Computed values

Q: What does r2SCAN+D3(BJ) give for an ultrathin sheet of BiSbTe₃ (space group P2₁/m, no. 11) (2-layer slab)?
A: The theoretical lowest direct bandgap is 0.632 eV.

Task: estimate the DFT-PBEsol result for a CoTiSi(101̄0) slab (space group P6̄2m, no. 189) (film 10.3 angstroms in thickness).
Answer: density of electronic states g(E) within roughly 0.2 eV on either side of the Fermi level 0.903 states/eV per atom, spin polarization ratio near the Fermi energy -13.64 % and maximum site-projected spin moment 0.708 μ_B

Task: estimate the DFT-PBEsol result for a neutral Te vacancy defect in Zn₂SeTe (space group P3m1, no. 156) (36-atom host supercell).
Answer: average displacement of first-nearest-neighbor atoms away from the defect site -0.353 Å and maximum host-atom displacement 0.745 Å

Task: estimate the DFT-PBEsol result for the (110) surface of MgO (space group Fm-3m) (15.0 Å film).
Answer: theoretical Eg 2.1 eV
In the lab, bulk MgO (magnesia, Fm-3m) shows a band gap of 7.8 eV.

Task: estimate the DFT-PBE result for zinc-blende SiGe.
Answer: max. Γ phonon freq. (computed cell) 398.5 cm^-1

Task: estimate the DFT-PBE result for a neutral Zn vacancy defect in SnZn₄SiO₈ (space group I4̄, no. 82) (28 atoms per supercell, pure elements as reference) (remark: doubtful: it includes the strain energy of another functional's geometry).
Answer: E_form 5.9 eV

Task: estimate the DFT-r2SCAN result for Li₂SO (space group P6₃mc, no. 186).
Answer: harmonic average of the effective mass of holes over crystal directions 1.228 m₀

Task: estimate the HSE06@PBE result for an ultrathin sheet of 2H ε-gallium selenide (2-layer slab).
Answer: ionisation energy 5.8 eV
As measured, GaSe (P-6m2) has an ionisation energy of 5.4 eV (ultraviolet photoemission in ultrahigh vacuum).

Task: estimate the BLYP result for ZrTi2N2O (space group I4mm).
Answer: density of electronic states g(E) within roughly 0.2 eV on either side of the Fermi level 0.542 states/eV per atom

Q: What does PW91 give for BiP (space group R3m) (remark: doubtful: the gap is so narrow that the bands may be crossed or inverted)?
A: The theoretical lowest direct bandgap is 0.264 eV.

Q: What does DFT-PBEsol give for AlGaIn₂P₄ (space group Pm, no. 6)?
A: The average distance between In and its 4 nearest neighbours is 2.509 Å and the average distance between Ga and its 4 nearest neighbours is 2.403 Å.

Task: estimate the DFT-PBEsol result for a Sc substitutional on Ti in hafnium titanate (HfTiO₄) (space group Pmn2₁, no. 31) (1 of 4 replaced).
Answer: theoretical widest band gap in the vicinity of the Fermi level 3.460 eV and theoretical E_LUMO − E_HOMO 0.000 eV
Experimentally, HfTiO4 (orthorhombic, Pbcn) has an optical gap of 3.42 eV (film, annealed, indirect allowed transition, XPS Hf:Ti 0.38:0.62, optical absorption).

Task: estimate the PW91 result for a neutral Ga-on-Al antisite in Ga3AlO6 (space group R3) (40-atom cell, from the pure elements) (remark: doubtful: it includes the strain energy of another functional's geometry).
Answer: E_form 3.4 eV

Q: What does DFT (LDA) give for Al substituting for Si (site 2 of 2) in WSiC2 (space group P3m1) (1 in 8) (remark: doubtful: it includes the strain energy of another functional's geometry)?
A: The substitution energy E_sub is 0.7 eV.

Q: What does DFT-PBE give for a neutral In vacancy in In2AlAs3 (space group I-4m2) (30-atom cell, from the pure elements)?
A: The E_form is 3.3 eV.

Task: estimate the DFT-PBEsol result for an Al₆AuPtLa₂(010) slab (space group Cm, no. 8) (film 6.5 angstroms in thickness).
Answer: specific surface energy 1.4 J/m²

Task: estimate the DFT-PBE result for a neutral H interstitial defect in PbLi₃ (space group Fm3̄m, no. 225) (supercell size: 32 atoms, chemical potential limit: Pb-rich) (remark: doubtful: it includes the strain energy of another functional's geometry).
Answer: E_form 0.4 eV

Q: What does optB88-vdW give for an I substitutional on S in Hf₂SSeTe₂ (space group P3m1, no. 156) (1 of 4 replaced)?
A: The density of electronic states g(E) within roughly 0.4 eV on either side of the Fermi level is 0.401 states/eV per atom.

Q: What does DFT-PBEsol give for Mg2SnSiN4 (space group I-4)?
A: The bulk elastic modulus is 152 GPa.

Task: estimate the PET-OMAD-S (machine-learned potential) result for a (010) slab of titanium dioxide (TiO₂) (space group Pnma, no. 62) (film 7.5 angstroms in thickness).
Answer: specific surface energy 0.4 J/m²
In the lab, TiO2 (rutile, P42/mnm) shows a mean surface energy of 2.2 J/m² (anhydrous surface).

Q: What does DFT-PBEsol give for Pd₄Te₃SeS₄ (space group P1, no. 1) (remark: doubtful: the cell and its end members may not have kept one structure)?
A: The mixing energy relative to PdSeS and PdTeS in the Pca21 structure is 4.808 meV atom⁻¹.

Q: What does DFT-r2SCAN give for an Au₂La(101̄1) slab (space group P6/mmm, no. 191) (film 8.1 angstroms in thickness)?
A: The density of electronic states g(E) within roughly 0.2 eV on either side of the Fermi level is 0.732 states/eV per atom.

Task: estimate the DFT-PBEsol result for a hcp ruthenium(101̄0) slab (film 9.3 angstroms in thickness).
Answer: work function φ 4.9 eV
Measurements on it find a work function of 4.6 eV (single crystal, (10-10) face, recommended from several methods).

Task: estimate the DFT-r2SCAN result for the (11-20) surface of PtNiAl3 (space group P3m1) (8.2 Å film).
Answer: work function φ 4.8 eV